First-principles data

We ran GGA-PBEsol on C1 Co1 Pd1 Y2 in P4/mmm, #123 and found that its volume is 17.2 Å³ per atom.
We ran MACE-MPA-0 (machine-learned potential) on B1 Co1 N1 Y1 in P4/nmm, #129 and found that its volume is 11.2 Å³ per atom.
We ran r²SCAN on Si in P21/m (at 2 GPa) and found that its volume is 20.3 Å³ per atom. Measurements on Si (Fd-3m) at ambient pressure find a volume of 20.02 Å³/atom (diffraction).
When MgCdSn2P2As2 in P1 (-1.5% uniaxial strain along [100]) is calculated with HSEsol, the volume is 25.8 Å³ per atom.
We ran AM05 on W1 Zn1 in P2_1/m, #11 and found that its volume is 14.5 Å³ per atom.
We ran rVV10 on In1 S3 Sb1 in Pmn2_1, #31 and found that its volume is 25.4 Å³ per atom.
When Al1 As4 Ga3 In2 P2 in Cm, #8 is calculated with r²SCAN, the volume is 23.8 Å³ per atom.
When BaSn2O3 in Imma is calculated with r²SCAN, the volume is 21.5 Å³ per atom.
When Mg1 Sb4 Si2 Zn1 in I-4, #82 is calculated with r²SCAN, the volume is 28.9 Å³ per atom.
When B2 Ba1 Rh3 in P6/mmm, #191 (biaxial ε∥ = -2%, (0001) plane) is calculated with mBEEF, the volume is 13.5 Å³ per atom.
We ran PET-OMAD-S (machine-learned potential) on In5 Sr1 in P6/mmm, #191 and found that its volume is 26.6 Å³ per atom.
When Mg1 O5 Ta2 in Cmcm, #63 is calculated with r²SCAN, the volume is 14.0 Å³ per atom.
We ran TM on In1 P1 and found that its volume is 25.4 Å³ per atom. In experiments on it, the volume is 25.03 Å³/atom (diffraction).
When InVO4 in Cmcm (+0.75% biaxial strain in the (100) plane) is calculated with PET-MAD-S 1.6+D3(BJ) (machine-learned potential), the volume is 13.6 Å³ per atom. In the lab, unstrained InVO4 (Cmcm) shows a volume of 13.53 Å³/atom (diffraction).
When Bi1 Br1 Te1 in P6_3mc, #186 is calculated with r2SCAN+rVV10, the volume is 35.2 Å³ per atom.
We ran GGA-PBEsol on Au1 I7 Pb1 Sn1 in P1, #1 and found that its volume is 37.3 Å³ per atom.
When zircon-type LuPO4 (under uniaxial strain of -3% in the [001] direction) is calculated with PET-OMat-S (machine-learned potential), the volume is 11.5 Å³ per atom. As measured, unstrained LuPO4 (I41/amd) has a volume of 11.44 Å³/atom (298 K, diffraction).
We ran rVV10 on O4 Sn3 in P2_1/c, #14 (under uniaxial strain of -1% in the [001] direction) and found that its volume is 17.2 Å³ per atom.
We ran LDA on Hg1 Se3 Zn2 in Cc, #9 and found that its volume is 24.3 Å³ per atom.
We ran r2SCAN+SOC on Cu1 Hf2 N1 Zr1 in P4/mmm, #123 and found that its volume is 16.7 Å³ per atom.
We ran GGA-PBEsol on chalcopyrite AgTlSe2 (biaxial ε∥ = -0.75%, (100) plane) and found that its volume is 28.3 Å³ per atom. In the lab, unstrained AgTlSe2 (P-31m) shows a volume of 28.01 Å³/atom (diffraction).
We ran r2SCAN-L on Ga1 Mo2 Ti1 in P4/mmm, #123 and found that its volume is 15.4 Å³ per atom.
When ordered SnSe0.2Te0.8 in R-3m, #166 is calculated with r2SCAN+SOC, the volume is 31.2 Å³ per atom.
When Au1 Cs5 O2 S1 in P4/mmm, #123 is calculated with SevenNet-l3i5 (machine-learned potential), the volume is 38.6 Å³ per atom.